Calculated properties

We ran HISS on LuInSe2 (R3m) and found that its volume is 28 Å³ per atom.

When ordered CdSe0.75Te0.25 (Cmmm) is calculated with DFT (r2SCAN), the volume is 24 Å³ per atom.

We ran DFT (r2SCAN) on ordered Ga0.8Al0.2P0.6Sb0.4 (R3m) and found that its volume is 24 Å³ per atom.

When CaScCu2Pb2 (P-3m1) (+1% (0001) biaxial strain) is calculated with DFT (LDA), the volume is 21 Å³ per atom.

We ran DFT (r2SCAN) on Fe2NiPd (Cmmm) and found that its volume is 13 Å³ per atom.

When SrNb2Si2C (P4/mmm) is calculated with rVV10, the volume is 19 Å³ per atom.

We ran PET-OMat-S (machine-learned potential) on Cu2HgSiSTe3 (Cm) and found that its volume is 26 Å³ per atom.

When 15R-ZnS (R3m) is calculated with DFT (r2SCAN), the volume is 20 Å³ per atom. As measured, ZnS (R3m) has a volume of 19.85 Å³/atom (15-layer polytype, diffraction).

We ran DFT-PBEsol on Na2CuAsS4 (I-42m) and found that its volume is 22 Å³ per atom.

When ordered Ba0.5Ca0.5AuBi (P-3m1) is calculated with DFT (LDA), the volume is 27 Å³ per atom.

When MgCd3Zn3Se7 (R3m) is calculated with DFT-PBEsol, the volume is 25 Å³ per atom.

When Ba2SnF6 (Immm) is calculated with DFT (r2SCAN), the volume is 19 Å³ per atom.

When BaSr4N2Te2 (C2/m) is calculated with MACE-MPA-0 (machine-learned potential), the volume is 33 Å³ per atom.

When NaLi2LaP2 (P-3m1) is calculated with PET-OMat-S (machine-learned potential), the volume is 19 Å³ per atom.

We ran PET-MAD-S 1.6 (machine-learned potential) on Ta2MoN3 (R32) (uniaxially strained by +2% along [0001]) and found that its volume is 11 Å³ per atom.

We ran BEEF-vdW on HfZr2Pt3Sn3 (Amm2) and found that its volume is 20 Å³ per atom.

We ran SOGGA on KAgCaSeS (P-1) and found that its volume is 29 Å³ per atom.

We ran PET-OMat-S+D3(BJ) (machine-learned potential) on Ga2AlAs3 (I-4m2) and found that its volume is 23 Å³ per atom.

We ran WC on TaMoSi2As2 (P4mm) and found that its volume is 16 Å³ per atom.

When B1 lead(II) sulfide is calculated with r2SCAN+SOC, the volume is 26 Å³ per atom. Experiment gives PbS (Fm-3m) a volume of 25.98 Å³/atom (200 K, diffraction).

When MgBeSe2 (Cm) is calculated with DFT (r2SCAN), the volume is 21 Å³ per atom.

When FeNiPt8 (P2/m) is calculated with DFT (r2SCAN), the volume is 15 Å³ per atom.

We ran hybrid DFT (HSE06) on AgHgBi2As2 (Pm) and found that its volume is 26 Å³ per atom.

When La4CuIn3 (Pmm2) (-1% uniaxial strain along [010]) is calculated with DFT (r2SCAN), the volume is 31 Å³ per atom.